DFT results

In experiments on BaBiO3 (C2/m), the volume is 16.51 Å³/atom (diffraction). Calculations on BaBiO<sub>3</sub> (space group R3, no. 146) with r²SCAN yield a V/N of 18 A^3/atom. Calculations on CaSi(BO<sub>3</sub>)<sub>2</sub> (space group R-3, no. 148) with r²SCAN yield a formation enthalpy of -2.9 eV atom⁻¹. Calculations on a (114) slab of Ru<sub>2</sub>MnSn (space group I4/mmm, no. 139) with RPBE yield a RPBE-calculated oxygen adsorption energy ΔE_O* of -0.12 eV, a RPBE-calculated nitrogen adsorption energy ΔE_N* of -0.59 eV and a RPBE adsorption energy of N relative to that of O of -0.47 eV. With r2SCANh, we obtain for AgPH<sub>2</sub>S (space group P4<sub>2</sub>/m, no. 84) a V/N of 18 A^3/atom. Calculations on Ba<sub>4</sub>Zr<sub>4</sub>Al<sub>14</sub>Te (space group P2/m, no. 10) with r²SCAN yield a surface energy weighted by Wulff facet area fractions of 0.60 J/m², an area fraction of the dominant facet family in the Wulff shape of 51 %, a Wulff shape flatness of 2.3, an elongation of the Wulff shape of 1.03, a sphericity of the equilibrium crystal shape of 0.81 and an E<sub>f</sub> of a 5 nm nanoparticle of -0.363 eV atom⁻¹. With r²SCAN, we obtain for Ti3CH2 (space group R3m) a bulk modulus B of 160 GPa. With r²SCAN, we obtain for Zr<sub>3</sub>CuS (space group Cmcm, no. 63) a V/N of 19 A^3/atom. With r²SCAN, we obtain for RbBaZrNbO6 (space group P42/mmc) a bulk modulus B of 174 GPa.